First-principles data

Calculations on Sr₂BiPO₆ [Cmc2₁] with HSE06 yield a V/N of 16.1 Å³/atom.

With SevenNet-0 (machine-learned potential), we obtain for Ti6Tl2O [Fm-3m] a V/N of 16.6 Å³/atom.

Calculations on Rh₆PdCu [C2/m] with r2SCAN yield a V/N of 13.6 Å³/atom.

With PET-OMat-S (machine-learned potential), we obtain for AuCuIn₂ [P6̄m2] a V/N of 20.0 Å³/atom.

Calculations on TaCo₂Pd [Pmmn] with PET-OMat-S (machine-learned potential) yield a V/N of 13.3 Å³/atom.

Calculations on ZrNb₂VN₄ [P2/m] (spins ferromagnetic) with r2SCAN yield a V/N of 10.8 Å³/atom.

With PBEsol, we obtain for pyrochlore Y₂V₂O₇ (at 1.5 GPa) a V/N of 11.1 Å³/atom.

With PBEsol, we obtain for MnCo3Fe2Ni2 [P-4m2] (remark: not the ground state) a V/N of 10.6 Å³/atom.

With PBEsol, we obtain for Rb₂MoF₆ [P3̄m1] a V/N of 16.4 Å³/atom.

With HISS, we obtain for Sr₂PtZn₃Ga₄ [P4̄m2] a V/N of 20.3 Å³/atom.

Calculations on Li₈Si [I4/mmm] with PBEsol yield a V/N of 17.1 Å³/atom.

Calculations on SrHgSn2 [Cmcm] with r2SCAN yield a V/N of 30.1 Å³/atom.

Measurements on SnS (Pnma) find a volume of 24.54 Å³/atom (diffraction). With HSE06, we obtain for SnS [P6̄m2] a V/N of 24.3 Å³/atom.

Calculations on Nb6AgAu3 [Amm2] with r2SCAN yield a V/N of 17.7 Å³/atom.

With SevenNet-l3i5 (machine-learned potential), we obtain for Mg₃OSe₂ [Immm] a V/N of 17.0 Å³/atom.

In the lab, TaCo3 (Pm-3m) shows a volume of 12.36 Å³/atom (diffraction). Calculations on TaCo₃ [Pmmn] with HISS yield a V/N of 13.3 Å³/atom.

Calculations on Cu₂MoI₆ [R3̄] with rev-vdW-DF2 yield a V/N of 31.8 Å³/atom.

With AM05, we obtain for CuGa2PS2 [I-4m2] a V/N of 19.0 Å³/atom.

Calculations on Hf₆PtSn [R3̄] with r2SCAN yield a V/N of 20.4 Å³/atom.

With PET-MAD-S 1.6 (machine-learned potential), we obtain for Au₂AgSn₄ [R3̄m] (at 6 GPa) a V/N of 22.4 Å³/atom.

With r2SCAN+D3(BJ), we obtain for ZrS₃ [Cmcm] (at 4.5 GPa) a V/N of 19.5 Å³/atom.

With r2SCAN, we obtain for ordered Sn₀.₅Ge₀.₅C₂ [P3m1] a V/N of 11.1 Å³/atom.

With HSE06, we obtain for Cu₅Hg [Cmmm] a V/N of 13.5 Å³/atom.

Calculations on BaCuAg₂In [I4mm] (-1.5% uniaxial strain along [001]) with PBEsol yield a V/N of 23.4 Å³/atom.

With r2SCAN+D3(BJ), we obtain for C₅H₆N₄S [P2₁] a V/N of 10.4 Å³/atom.

With PBEsol, we obtain for SrMg₅Se₆ [C2/m] a V/N of 21.8 Å³/atom.

Calculations on MnRu₃ [Pmmn] (+2.4% biaxial strain in the (001) plane) with r2SCAN yield a V/N of 13.3 Å³/atom.

With PBEsol, we obtain for MoCu₃ [P6₃/mmc] a V/N of 12.5 Å³/atom.

With GFN1-xTB (tight binding), we obtain for AuAg₆ [R3̄m] (at 10 GPa) a V/N of 17.8 Å³/atom.

With PET-MAD-S 1.6 (machine-learned potential), we obtain for LaY₅As₆ [C2/m] (+2% biaxial strain in the (010) plane) a V/N of 26.2 Å³/atom.

With LDA, we obtain for CoWSb₂ [P6₃/mmc] a V/N of 17.7 Å³/atom.

Measurements on ZrSe3 (P21/m) find a volume of 23.74 Å³/atom (diffraction). Calculations on ZrSe₃ [Cmcm] with rev-vdW-DF2 yield a V/N of 24.2 Å³/atom.